Simulation summary

## Ta3Pt5 intermetallic in Cmmm
PBEsol results
mean density of states in a window of roughly ±0.2 eV centred on E_F: 0.683 states/eV per atom

## chalcopyrite AgGaS2 in I-42d, +1.6% equibiaxial strain in (110)
r2SCAN results
V/N: 21.9 Å^3/atom
lab value: unstrained AgGaS2 (I-42d): volume = 21.15 Å³/atom (diffraction)

## La2CuN3 (lanthanum copper nitride) in Immm
r2SCAN results
unit cell dimension a: 3.647 angstrom
unit cell dimension b: 3.925 angstrom
cell length c: 12.61 angstrom
density: 7.056 g/cc
mean nearest-neighbor separation: 2.138 angstrom
shortest Cu–X distance (X in the first shell): 1.962 angstrom

## Br1 Cs2 F3 Pd1 in Amm2
SevenNet-0+D3(BJ) (machine-learned potential) results
polycrystalline shear modulus in the Voigt-Reuss-Hill approximation: 7.89 GPa
E_Hill: 20.59 GPa
ν_H: 0.305
longitudinal acoustic velocity (polycrystalline average): 2.496 km/s
transverse acoustic velocity v_T in polycrystalline form: 1.322 km/s
Θ_D (elastic): 147.1 K

## NbV2CrN4 (niobium vanadium chromium nitride) in Cmmm
r2SCAN results
magnetic moment: 0.73 Bohr magnetons per atom

## Al2 As1 P1 in Pmn21, +1.2% strain applied along the [010] axis
MACE-MPA-0 (machine-learned potential) results
total energy per atom referenced to zero strain: 1.035 meV per atom
uniaxial stress (tension positive): 1.270 GPa

## brownmillerite Sr2In2O5 in Ima2
r2SCAN results
remark: doubtful
directional harmonic mean hole mass ⟨1/m_h*⟩⁻¹: 0.746 mₑ

## C6Br6 in P21/c
r²SCAN+D3(BJ)-ATM results
directional harmonic mean hole mass ⟨1/m_h*⟩⁻¹: 1.373 mₑ